First-principles data

Q: What does HSE06 give for HfZr3Ag2 (space group P4mm) (remark: without LO-TO splitting)?
A: The highest Γ-point phonon frequency is 212 cm-1.

Q: What does HSE06+D3 give for rhombohedral Ga2MgSe4 (space group No. 166) (fixed MgAl2Se4 cell) (remark: without LO-TO splitting)?
A: The highest Γ-point phonon frequency is 335 cm-1.

Task: estimate the SevenNet-l3i5 (machine-learned potential) result for monoclinic PdKNa2Cl5F (space group No. 8) (remark: without LO-TO splitting).
Answer: highest Γ-point phonon frequency 353 cm-1

Task: estimate the PBEsol result for rhombohedral PbAu5 (space group No. 155) (remark: without LO-TO splitting).
Answer: highest Γ-point phonon frequency 130 cm-1

Q: What does r2SCAN+D3(BJ) give for monoclinic SnHf2SSe5 (space group No. 8) (ε_[010] = +1%, uniaxial) (remark: without LO-TO splitting)?
A: The highest Γ-point phonon frequency is 294 cm-1.

Q: What does HSE06 give for Ag2Ga2S3Te (space group C2) (remark: without LO-TO splitting)?
A: The highest Γ-point phonon frequency is 346 cm-1.

Q: What does r2SCAN give for BaSrAg2P2 (space group P-3m1) (remark: without LO-TO splitting)?
A: The highest Γ-point phonon frequency is 229 cm-1.

Task: estimate the optPBE-vdW result for trigonal MoTiS3Se (space group No. 156) (remark: without LO-TO splitting).
Answer: highest Γ-point phonon frequency 404 cm-1

Q: What does MACE-MPA-0+D3(BJ) (machine-learned potential) give for CdI2-type HfSe2 (strained +4.5% in shear between [1-100] and [0001]) (remark: without LO-TO splitting)?
A: The highest Γ-point phonon frequency is 213 cm-1.

Q: What does PBEsol give for monoclinic LaRbKAsSe4 (space group No. 10) (remark: without LO-TO splitting)?
A: The highest Γ-point phonon frequency is 189 cm-1.

Q: What does PBEsol give for orthorhombic SiO2 (space group No. 61) (remark: without LO-TO splitting)?
A: The highest Γ-point phonon frequency is 965 cm-1.
In experiments on SiO2 (P42/mnm), the highest zone-centre phonon is 966.2 cm⁻¹ (Raman).

Q: What does r2SCAN give for rhombohedral AlIn6As6P (space group No. 160) (remark: without LO-TO splitting)?
A: The highest Γ-point phonon frequency is 426 cm-1.

Q: What does PBEsol give for orthorhombic RbTe (space group No. 55) (remark: without LO-TO splitting)?
A: The highest Γ-point phonon frequency is 157 cm-1.

Q: What does r2SCAN+D3(BJ) give for tetragonal RuO4 (space group No. 121) (at a pressure of 6 GPa) (remark: without LO-TO splitting)?
A: The highest Γ-point phonon frequency is 976 cm-1.

Q: What does SevenNet-0 (machine-learned potential) give for Ta2VC (space group P63/mmc) (on the lattice of Ta2AlC) (remark: without LO-TO splitting)?
A: The highest Γ-point phonon frequency is 612 cm-1.

Q: What does PET-OMat-S (machine-learned potential) give for Ca4BiTe2I (space group I4/mmm) (remark: without LO-TO splitting)?
A: The highest Γ-point phonon frequency is 169 cm-1.

Q: What does r2SCAN give for tetragonal RbCl2F (space group No. 123) (ε_[100] = -0.5%, uniaxial) (remark: without LO-TO splitting)?
A: The highest Γ-point phonon frequency is 447 cm-1.

Q: What does optB88-vdW give for B2 AlNi (remark: without LO-TO splitting)?
A: The highest Γ-point phonon frequency is 280 cm-1.

Task: estimate the PBEsol result for LaInO3 (space group P63/mmc) (at 4 GPa) (remark: without LO-TO splitting).
Answer: highest Γ-point phonon frequency 642 cm-1

Task: estimate the HSE06 result for tetragonal FeMnLaSi2 (space group No. 119) (remark: without LO-TO splitting).
Answer: highest Γ-point phonon frequency 348 cm-1

Task: estimate the rVV10 result for monoclinic ScIn2BiTe6 (space group No. 8) (remark: without LO-TO splitting).
Answer: highest Γ-point phonon frequency 197 cm-1

Task: estimate the HSE06 result for tetragonal ordered Mg0.5Cd0.5SiP2 (space group No. 82) (-2.4% equibiaxial strain in (001)) (remark: without LO-TO splitting).
Answer: highest Γ-point phonon frequency 500 cm-1

Q: What does PBEsol give for rhombohedral RbCO3 (space group No. 167) (-2.4% equibiaxial strain in (11-20)) (remark: doubtful: the result may have an error that comes from the set-up or the analysis; without LO-TO splitting)?
A: The highest Γ-point phonon frequency is 1438 cm-1.

Task: estimate the HSE12s result for Y2ZrN3 (space group P-3m1) (remark: without LO-TO splitting).
Answer: highest Γ-point phonon frequency 528 cm-1